PBE0 predicts that ordered In$_{0.75}$Al$_{0.25}$N (R-3m, No. 166) has a calculated band gap of 2.5 eV.
hybrid DFT (HSE06) gives half-Heusler NiScSb (under biaxial strain of +2.25% in the (001) plane, other dimensions fixed) a calculated band gap of 0.3 eV. When unstrained NiScSb (F-43m) is measured, the band gap is 0.38 eV (Arrhenius fit of resistivity).
DFT (PBEsol) predicts that Ga$_2$RuNb (I-4m2, No. 119) has a calculated band gap of 0.0 eV.
optB88-vdW gives Hf2ZrC3 (I4/mmm) a calculated band gap of 0.0 eV.